Compound	Symmetry	Case	Theory	Remark	Result	experimental value
perovskite SrTiO3 with 2 N for O and 1 O vacancy in 8 formula units	-	lowest arrangement found, stress-free, space group P1, pseudocubic axes a ≤ b ≤ c	DFT-LDA	not checked against measurements	cell parameter a 3.856 Å; unit-cell edge length b 3.864 Å; cell length c 3.870 Å; volume per f.u. 57.66 Å3; average cation–anion–cation bond angle between linked octahedra 170.5 degrees; greatest deviation of any interaxial angle from 90° 0.1 degrees	-
Rh5Y	P6/mmm, hexagonal	-	r²SCAN	the lattice has imaginary phonons at 295 K in one or more functionals	a-axis lattice constant 5.1831 Å; unit cell dimension c 4.2907 Å	a = 5.141, c = 4.294 Å (diffraction)